Calculations on Na5CuO2Te (space group P4/mmm, no. 123) with HSE06 yield a cell parameter a of 4.708 Å, a c-axis lattice parameter of 8.432 Å, a mass per unit volume of 3.004 g/cm³, a ⟨d_NN⟩ of 2.275 Å, a minimum first-shell coordination distance d_min of Na of 2.369 Å and a longest center-to-vertex distance in the Na coordination polyhedron of 2.418 Å.
Calculations on K2NiF4-type distrontium titanate (biaxially strained by +1.5% in the (001) plane, cell otherwise fixed) with vdW-DF-cx yield a computed band gap of 1.9 eV. When unstrained Sr2TiO4 (Ruddlesden-Popper n=1 layered perovskite, tetragonal, I4/mmm) is measured, the band gap is 3.33 eV (powder, UV-Vis diffuse reflectance).
With r2SCAN, we obtain for CrHg3 (space group I4/mmm, no. 139) (remark: not the ground state) a volume of 21 Å³/atom.
With HSE06, we obtain for Ba2Zn2PBiO (space group Cm, no. 8) a computed smallest direct gap of 0.778 eV.
Calculations on CBrN (space group Pmmn) with HSE06+D3 yield a mass per unit volume of 2.448 g/cm³, a ⟨d_NN⟩ of 1.363 Å, a cell parameter a of 4.142 Å, a b of 6.044 Å, a c-axis lattice parameter of 5.740 Å and a mean first-shell distance at the Br site of 1.777 Å. In experiments on it, the density is 2.015 g/cm³ (293 K).
Calculations on Fe3Co3Pd2 (space group P4mm, no. 99) with PBEsol yield an average DOS within approximately ±0.2 eV of the Fermi level of 0.685 states/eV per atom, a spin polarisation of the electronic states near the Fermi level of -54.95 % and a maximum site-projected spin moment of 2.852 μ_B.
With r²SCANh, we obtain for ordered Cd0.2Zn0.8Se0.2Te0.8 (space group Imm2, no. 44) a computed smallest direct gap of 2.075 eV.
Calculations on Cu2Cr3VS8 (space group R-3m) with PBEsol yield a transverse sound velocity v_t of the polycrystalline aggregate of 2.911 km/s and a Debye temperature derived from elastic moduli of 384.3 K.